VIr₃ (space group Pmmn) by DFT (r2SCAN) -> V/N 13.8 A^3/atom; vs measured: VIr3 (Pm-3m): volume 13.83 Å³/atom (diffraction)
KMgNpCl₆ (space group P3̄1c) by r²SCAN+U -> V/N 30.6 A^3/atom
TaNb₃Ga₂ (space group Cmmm) by DFT (r2SCAN) -> intraband plasma frequency 3.72 eV, Fermi velocity v_F (rms) 4.19 ×10⁵ m/s, ρλ 15.8 ×10⁻¹⁶ Ω m², lowest plasma frequency ω_p 3.35 eV, ω_p,max 4.16 eV, ρλ along the most favorable axis 13.3 ×10⁻¹⁶ Ω m²
MgIrGe (space group Pnma) by DFT (r2SCAN) -> electronic density of states N(E_F) with SO coupling 0.37 per eV per atom
NiSbSe (space group Pmn2₁) by DFT (r2SCAN) -> stiffness matrix element C11 147 GPa, stiffness matrix element C12 64.6 GPa, stiffness matrix element C13 49.4 GPa, stiffness matrix element C22 155 GPa, stiffness matrix element C23 67.1 GPa, stiffness matrix element C33 163 GPa
Ta6MnGa2 (space group P-62m) by DFT (r2SCAN) -> ε_2^inter(3 eV) 16, ε_2^inter(5 eV) 13
NaH₆TeO₆F (space group R3) by r²SCAN+rVV10 -> CBM effective mass 0.71 m_e
chromium(III) sulfide (Cr₂S₃) (space group P3̄) by DFT (r2SCAN) -> average partial charge on chromium by Bader partitioning 1.41 e, average partial charge on sulfur by Bader partitioning -0.94 e
Ca6GaSn2 (space group P-62m) by DFT (r2SCAN) -> reflectance dip wavelength 420 nm, reflectance at the dip 31 %
NaOH·4H₂O (space group C2) by r²SCAN+rVV10 shifted to the HSE06 gap -> n_∞ 1.42, high-frequency dielectric constant 2.02, real part of the complex refractive index at 589 nm 1.43, long-wavelength birefringence 0.016, Δn at 589 nm 0.017, constringence 75
CaSe (space group P63/mmc) by r²SCAN+rVV10 -> principal component of the electric field gradient at the calcium site -0.57 ×10²¹ V/m², asymmetry parameter η of the Ca EFG tensor 0.00, modulus of the calcium nuclear quadrupole coupling e²Qq/h 0.562 MHz, highest-frequency Ca NQR line 0.120 MHz, principal component of the electric field gradient at the selenium site 2.55 ×10²¹ V/m², asymmetry parameter η of the Se EFG tensor 0.00
Tl3Y3PaS8 (space group R-3m) by r²SCAN+rVV10 -> c-axis hole effective mass 47 m_e